Simulation summary

Co3Ni3Rh2 [No. 59]
functional: DFT (r2SCAN)
plasma frequency: 4.67 eV
rms Fermi velocity: 3.77 ×10⁵ m/s
resistivity times mean free path: 11.5 ×10⁻¹⁶ Ω m²
lowest plasma frequency: 4.40 eV
highest plasma frequency: 4.99 eV
resistivity times mean free path along best axis: 9.84 ×10⁻¹⁶ Ω m²

PHF4 (tetrafluorophosphorane) [No. 14]
functional: r²SCAN+rVV10
volume: 11.8 Å³/atom

Tl2Cu3RuF12 [No. 12]
functional: r²SCAN+U
magnetisation: 0.12 T

CoPdTe4 [C2/m]
functional: r²SCAN+rVV10
colour CIELAB (L*): 82
colour CIELAB (a*): 1
colour CIELAB (b*): 2
colour CIELAB (C*): 2

Zn2(O2)F4 [C2/m]
functional: r²SCAN+rVV10
electrons per atom (filled shells, Zn 3d): 10
band centre from the valence band top (filled shells, Zn 3d): -4.55 eV
electrons per atom (filled shells, O 2p): 3.7
band centre from the valence band top (filled shells, O 2p): -4.48 eV
electrons per atom (filled shells, F 2p): 5.8
band centre from the valence band top (filled shells, F 2p): -4.27 eV

SrZr2F10 [No. 15]
functional: DFT (r2SCAN)
formation energy: -4.09 eV/atom

DyAuGe [No. 186]
functional: DFT (r2SCAN)
volume: 20.7 Å³/atom
experimental value: volume = 20.46 Å³/atom (diffraction)

HfFe6Ga6 [Immm]
functional: DFT (r2SCAN)
shear modulus: 77.8 GPa
Young's modulus: 197 GPa
Poisson ratio: 0.26
density: 8.60 g/cm³
hydrostatic bulk modulus: 139 GPa
universal anisotropy index: 0.41

ScNbFeRu [No. 99]
functional: DFT (r2SCAN)
volume: 15.5 Å³/atom

BaRh2Sn2 [No. 14]
functional: DFT (r2SCAN)
nearest neighbours (Rh–Sn): 2.56 Å
nearest neighbours (Ba–Rh): 3.35 Å

La8Ir3AuTe4 [R-3m]
functional: r²SCAN+rVV10
plasma frequency: 2.63 eV
rms Fermi velocity: 3.19 ×10⁵ m/s
resistivity times mean free path: 26.2 ×10⁻¹⁶ Ω m²
lowest plasma frequency: 2.59 eV
highest plasma frequency: 2.65 eV
resistivity times mean free path along best axis: 24.7 ×10⁻¹⁶ Ω m²

HfAuZn11 [No. 12]
functional: DFT (r2SCAN)
reflectance (450 nm): 59 %
reflectance (550 nm): 58 %
reflectance (633 nm): 60 %
reflectance (650 nm): 60 %

Ca10Bi4O3 [No. 139]
functional: r²SCAN+rVV10
states at Fermi level with spin-orbit coupling: 0.39 per eV per atom

Mg(NH3)2I2 [C2/m]
functional: hybrid DFT (HSE06)
theoretical band gap: 4.77 eV

Hf2Nb2Al3 [No. 191]
functional: DFT (r2SCAN)
mean Bader charge (Hf): 0.93 e
mean Bader charge (Nb): -0.06 e
mean Bader charge (Al): -0.58 e

Zr4CoZn3 [No. 123]
functional: DFT (r2SCAN)
log moment slope with log volume: 0.88
hydrostatic bulk modulus: 117 GPa